[DFT-r2SCAN] KHg [P-1]: volume = 37 Å³ per atom [measured: volume 36.73 Å³/atom (diffraction)]
[DFT-r2SCAN] Cs3Fe2Mn4Sb6 [C2/m]: volume = 31 Å³ per atom
[DFT-r2SCAN] AsAu2Cs [Pnma]: volume = 33 Å³ per atom
[r2SCAN+rVV10] InMnSn2Te2 [P-3m1]: volume = 34 Å³ per atom
[DFT-r2SCAN] Cl3KPd [Cmcm]: volume = 23 Å³ per atom
[r2SCAN+rVV10] C4CuN3 [C2/c]: volume = 13 Å³ per atom
[DFT-r2SCAN] AlGeLi2 [Fm-3m]: volume = 15 Å³ per atom
[DFT-r2SCAN] Li3(CN2)(N3) [R3m]: volume = 12 Å³ per atom